Simulation summary

When Al4 Sc1 V2 (space group No. 139) is calculated with WC, the ΔH$_f$ is -0.37 eV per atom.
We ran PET-OMat-S (machine-learned potential) on Ba2 Ir1 O6 Zn1 (space group No. 225) (ε$_{biax}$ = -1% in the (001) plane) (remark: not the ground state) and found that its lowest zone-center optical phonon frequency (negative if imaginary) is 91.56 cm-1.
When Rh3 W1 (space group No. 194) is calculated with PET-OMat-S (machine-learned potential) (remark: without LO-TO splitting), the maximum zone-center phonon frequency (no LO-TO splitting) is 265 cm-1.
When Ti2Mo2S5Te3 (space group P3m1) (+2.25% uniaxial strain along [1-100], other dimensions held) is calculated with r2SCAN+D3(BJ) (remark: without LO-TO splitting), the maximum zone-center phonon frequency (no LO-TO splitting) is 426 cm-1.
We ran HSE on Al1 F2 O6 Sc1 Se2 (space group No. 6) and found that its calculated direct gap E$_g$,dir is 5.272 eV.
We ran GGA-PBEsol on Au1 C1 Mn1 Sc2 (space group No. 123) (remark: not the ground state) and found that its ΔH$_f$ is -0.56 eV per atom.
We ran GGA-PBEsol on TiPd2Sn (space group P4/mmm) and found that its lowest zone-center optical phonon frequency (negative if imaginary) is 90.38 cm-1.
When Au2 S3 Se1 Sn1 Zn1 (space group No. 1) is calculated with GGA-PBEsol (remark: without LO-TO splitting), the maximum zone-center phonon frequency (no LO-TO splitting) is 335 cm-1.
In experiments on unstrained Nb (Im-3m), the plasma energy is 7.21 eV (from infrared Drude fit, optical) and the product of resistivity and mean free path is 3.72 10⁻¹⁶ Ω m² (the material constant of Mayadas et al.). When Nb (space group Im-3m) (+1% biaxial strain in the (001) plane) is calculated with r²SCAN, the DOS near E$_F$ (about ±0.2 eV) is 1.491 states/eV per atom, the average electron speed at the Fermi level is 5.666 10⁵ m/s, the Drude ħω_p (rms average over x, y and z) is 9.180 eV, the intraband plasma energy for polarisation parallel to the basal plane is 9.115 eV, the c-axis Drude plasma frequency is 9.309 eV and the directionally averaged resistivity–mean free path product is 3.999 10⁻¹⁶ Ω m².
Experimentally, RuSi (P213) has a band gap of 0.26 eV (electrical transport). When ruthenium monosilicide (RuSi) (space group No. 62) is calculated with HISS, the calculated band gap is 0.00 eV.
We ran DFT-LDA on H2 Lu1 O2 Y1 (space group No. 115) and found that its harmonic mean of the directional hole effective masses is 1.506 m₀.
We ran HSE on Al1 B1 N1 P1 (space group No. 26) and found that its calculated band gap is 1.64 eV.
We ran r²SCAN on Pb3Hg2Se5 (space group R3m) (remark: without LO-TO splitting) and found that its maximum zone-center phonon frequency (no LO-TO splitting) is 174 cm-1.
We ran r²SCAN on Pd1 V1 (space group No. 51) and found that its DOS near E$_F$ (about ±0.2 eV) is 1.190 states/eV per atom and its average electron speed at the Fermi level is 2.893 10⁵ m/s.
We ran DFT-LDA on Fe1 N1 Ni2 Zn1 (space group No. 123) (remark: doubtful: it includes the strain energy of another functional's geometry) and found that its ΔH$_f$ is -0.27 eV per atom.
When iodine trichloride (ICl$_3$) (space group No. 2) (under 4 GPa) is calculated with HSE06+D3, the lowest zone-center optical phonon frequency (negative if imaginary) is 62.96 cm-1.
When Ag1 Ir1 Sc2 (space group No. 225) (constrained to the Sc$_2$IrCu lattice) is calculated with SCAN+rVV10, the DOS near E$_F$ (about ±0.2 eV) is 0.471 states/eV per atom and the average electron speed at the Fermi level is 5.536 10⁵ m/s.
We ran r²SCAN on MoRuAl (space group I4mm) and found that its basal-plane ρ$_e$-ph at 300 K is 13.42 uOhm cm, its phonon resistivity ρ$_{ph}$ parallel to c at T = 300 K is 20.18 uOhm cm, its electron-phonon interaction constant lambda is 0.365 and its electron mean free path at 300 K is 9.985 nm.
When Ca1 O6 Se1 Si1 (space group No. 149) (constrained to the CaGeSeO$_6$ lattice) is calculated with GGA-PBEsol, the lowest zone-center optical phonon frequency (negative if imaginary) is 171.0 cm-1, the ε$_∞$ (isotropic average) is 3.715, the directionally averaged long-wavelength refractive index is 1.927 and the extraordinary minus ordinary refractive index is -0.241.
When PdAu2In (space group P4/mmm) is calculated with GGA-PBEsol, the ΔH$_f$ is -0.30 eV per atom.
We ran DFT-LDA on Ca1 La2 Zn1 (space group No. 123) (remark: doubtful) and found that its average electron speed at the Fermi level is 2.480 10⁵ m/s.
We ran r²SCAN on Hg5 Mn1 Se2 Te4 (space group No. 156) (remark: not the ground state) and found that its DOS near E$_F$ (about ±0.4 eV) is 0.060 states/eV per atom, its spin polarisation in the vicinity of the Fermi level is 35.59 % and its maximum spin magnetic moment on a single atom is 4.548 μ_B.
We ran PET-OMAD-S (machine-learned potential) on HfZr2ScGa4Sb4 (space group Imm2) and found that its transverse sound velocity v$_t$ of the polycrystalline aggregate is 1.972 km s⁻¹ and its θ$_D$ from the mean sound velocity is 238.8 K.
Experimentally, Al2 Ga1 N3 (alloy, P63mc) has a band gap of 4.87 eV (film, optical transmittance and reflectance). We ran M11-L on Al2 Ga1 N3 (space group No. 186) (under 12 GPa) and found that its calculated direct gap E$_g$,dir is 4.143 eV.
When Ca2PtO4 (space group Imma) is calculated with HSE12, the calculated direct gap E$_g$,dir is 3.387 eV.
When beta-vanadium(V) oxide (under uniaxial strain of +2.4% in the [100] direction, other dimensions fixed) is calculated with r2SCAN+D3(BJ), the elastic strain energy is 3.414 meV/atom and the stress along the uniaxial loading direction (positive for tension) is 3.724 GPa.
We ran r²SCAN on Ag4 In2 Sc1 Ti5 (space group No. 139) and found that its mass density is 7.159 g cm⁻³, its mean nearest-neighbor separation is 2.911 Å, its cell length a is 4.169 Å, its lattice parameter c is 25.23 Å, its average nearest-neighbor distance around Sc (CN = 8) is 2.954 Å and its average nearest-neighbor distance around Ti (CN = 8) is 2.927 Å.
When Ag2HgGeSe3Te (space group Cm) is calculated with r²SCAN, the ΔH$_f$ is -0.21 eV per atom.
We ran PET-OMAD-S (machine-learned potential) on Bi2 Cu2 Zr1 (space group No. 164) and found that its B$_0$ is 42 GPa.
We ran DFT-LDA on LaBiO2Se (space group P21/m) and found that its volume is 20.2 Å3/atom.
In experiments on unstrained Mn3Ge (phase not stated), the band gap is 0 eV (a metal, no gap). When L12 Mn$_3$Ge (space group No. 221) (+2.4% axial strain in the [001] direction) is calculated with WC, the calculated band gap is 0.00 eV.
When Nb1 Sc4 Si4 V3 (space group No. 121) is calculated with r²SCAN, the magnetization M is 0.20 μ_B/atom.